WMoN4 [P-6m2, #187] by PBE0 -> theoretical direct gap E_g,dir 1.964 eV
Sn2Si4GeC [Pm, #6], +2.25% shear deformation between [001] and [010] by DFT (r2SCAN) -> average nearest-neighbour interatomic distance 2.203 Å, shortest bond length from Sn to its first coordination sphere 2.328 Å, longest Sn bond length in the first coordination shell 2.733 Å
NiCs3O2 [P42/mnm, #136] by N12-SX -> largest on-site spin moment 0.866 Bohr magnetons
Mg2SrBa3Si4O14 [Cm, #8] by DFT (r2SCAN) -> cell volume per atom 14.9 A^3/atom
CoIr2Nb [Ama2, #40] by SevenNet-0 (machine-learned potential) -> enthalpy of formation -0.42 eV per atom
BiU [Fm-3m, #225] by hybrid DFT (HSE06) -> DOS near E_F (about ±0.2 eV) 0.121 states/eV per atom, electron spin polarization in an energy window around E_F 64.23 %, largest on-site spin moment 2.827 Bohr magnetons; vs measured: ordered moment = 3 μB (for U)
Al2Cu4Ir [R-3m, #166] by SevenNet-0 (machine-learned potential) -> C44 32.10 GPa, Voigt-Reuss-Hill Poisson ratio ν_VRH 0.362, longitudinal sound velocity v_l (polycrystalline) 4.006 km s⁻¹, transverse sound velocity v_t of the polycrystalline aggregate 1.865 km s⁻¹, elastic Debye temperature θ_D 263.6 K
GaNiIrMg [F-43m, #216] by hybrid DFT (HSE06) -> DOS near E_F (about ±0.2 eV) 0.324 states/eV per atom, average Fermi velocity 7.482 10⁵ m/s